Computed values

Q: What does r2SCAN give for monoclinic Li₃ReH₈ in Cm, monoclinic?
A: The calculated lowest direct bandgap including spin-orbit interaction is 2.63 eV.

Q: What does r2SCAN give for rhombohedral SrBi₂PtO₆ in R3, rhombohedral?
A: The calculated lowest direct bandgap including spin-orbit interaction is 1.52 eV.

Q: What does r2SCAN give for HfCoAs in F-43m?
A: The calculated lowest direct bandgap including spin-orbit interaction is 1.99 eV.

Task: estimate the r2SCAN+rVV10 result for Ca3SnBr8 in R-3m.
Answer: calculated lowest direct bandgap including spin-orbit interaction 2.71 eV

Task: estimate the r2SCAN result for tetragonal BiInF₄ in I4₁/amd, tetragonal.
Answer: calculated lowest direct bandgap including spin-orbit interaction 1.92 eV

Q: What does r2SCAN+rVV10 give for RbTlIn2Br4 in P2/m?
A: The calculated lowest direct bandgap including spin-orbit interaction is 1.92 eV.

Q: What does r2SCAN give for Mg3SbN in Pm-3m?
A: The calculated lowest direct bandgap including spin-orbit interaction is 1.22 eV.
Experimentally, Mg3SbN (Pm-3m) has a smallest direct gap of 1.3 eV (film, 295 K, optical absorption onset).

Q: What does r2SCAN+rVV10 give for orthorhombic ytterbium dibromide in Pbcn, orthorhombic?
A: The calculated lowest direct bandgap including spin-orbit interaction is 0.44 eV.

Task: estimate the r2SCAN+rVV10 result for C15H10BrHgI2N3O in P21/m.
Answer: calculated lowest direct bandgap including spin-orbit interaction 2.20 eV

Task: estimate the r2SCAN+rVV10 result for BaHfS3 in C2/m.
Answer: calculated lowest direct bandgap including spin-orbit interaction 0.59 eV

Task: estimate the r2SCAN+rVV10 result for monoclinic LiTlCd₂Br₆ in C2/c, monoclinic.
Answer: calculated lowest direct bandgap including spin-orbit interaction 2.94 eV

Task: estimate the r2SCAN+rVV10 result for monoclinic AgTeSeCl in P2₁/c, monoclinic.
Answer: calculated lowest direct bandgap including spin-orbit interaction 1.36 eV

Q: What does r2SCAN+rVV10 give for monoclinic AlTaS₄ in P2/m, monoclinic?
A: The calculated lowest direct bandgap including spin-orbit interaction is 0.15 eV.

Task: estimate the r2SCAN result for monoclinic bismuth sesquioxide in P2₁/c, monoclinic.
Answer: calculated lowest direct bandgap including spin-orbit interaction 2.54 eV
Experimentally, Bi2O3 (β, tetragonal, P-421c) has a band gap of 2.58 eV.

Task: estimate the r2SCAN result for tetragonal AgHgInF₆ in P4₂nm, tetragonal.
Answer: calculated lowest direct bandgap including spin-orbit interaction 0.69 eV

Task: estimate the r2SCAN result for orthorhombic TlV₂SbO₈ in Pnma, orthorhombic.
Answer: calculated lowest direct bandgap including spin-orbit interaction 3.34 eV

Q: What does r2SCAN give for tetragonal CdTh(AsO₄)₂ in I4̄m2, tetragonal?
A: The calculated lowest direct bandgap including spin-orbit interaction is 3.95 eV.

Task: estimate the r2SCAN result for rhombohedral SrSnF₆ in R3̄m, rhombohedral.
Answer: calculated lowest direct bandgap including spin-orbit interaction 5.82 eV

Q: What does r2SCAN give for Zr2Pt2SnGe in Pm?
A: The calculated lowest direct bandgap including spin-orbit interaction is 1.07 eV.

Task: estimate the r2SCAN+rVV10 result for ZnGa2Te3Se in P1.
Answer: calculated lowest direct bandgap including spin-orbit interaction 1.37 eV

Task: estimate the r2SCAN+rVV10 result for Ca2SnTe3 in P-3m1.
Answer: calculated lowest direct bandgap including spin-orbit interaction 1.35 eV

Q: What does r2SCAN+rVV10 give for tetragonal Na₂SnTeS₄ in I4̄, tetragonal?
A: The calculated lowest direct bandgap including spin-orbit interaction is 2.02 eV.

Task: estimate the r2SCAN+rVV10 result for BaAg2SiTe2Se2 in C2.
Answer: calculated lowest direct bandgap including spin-orbit interaction 0.37 eV

Q: What does r2SCAN+rVV10 give for monoclinic CsInI₄ in P2₁/c, monoclinic?
A: The calculated lowest direct bandgap including spin-orbit interaction is 2.42 eV.

Task: estimate the r2SCAN result for monoclinic BiAuOSe in P2₁, monoclinic.
Answer: calculated lowest direct bandgap including spin-orbit interaction 1.17 eV

Task: estimate the r2SCAN result for MgSn(SO4)3 in R3c.
Answer: calculated lowest direct bandgap including spin-orbit interaction 3.44 eV

Task: estimate the r2SCAN+rVV10 result for monoclinic RhSbS₃ in P2₁/m, monoclinic.
Answer: calculated lowest direct bandgap including spin-orbit interaction 0.60 eV

Q: What does r2SCAN give for monoclinic CuAuSe₂S₂ in P2₁/m, monoclinic?
A: The calculated lowest direct bandgap including spin-orbit interaction is 0.66 eV.

Q: What does r2SCAN+rVV10 give for Ba5Ge2Te2 in Cmce?
A: The calculated lowest direct bandgap including spin-orbit interaction is 0.56 eV.

Q: What does r2SCAN+rVV10 give for hexagonal K₄Na₂SbAs in P6̄m2, hexagonal?
A: The calculated lowest direct bandgap including spin-orbit interaction is 0.52 eV.

Q: What does r2SCAN+rVV10 give for monoclinic BaLaSb₂Se₆ in P2₁/c, monoclinic?
A: The calculated lowest direct bandgap including spin-orbit interaction is 1.24 eV.

Q: What does r2SCAN give for orthorhombic TlLa₂SbO₇ in Imma, orthorhombic?
A: The calculated lowest direct bandgap including spin-orbit interaction is 1.92 eV.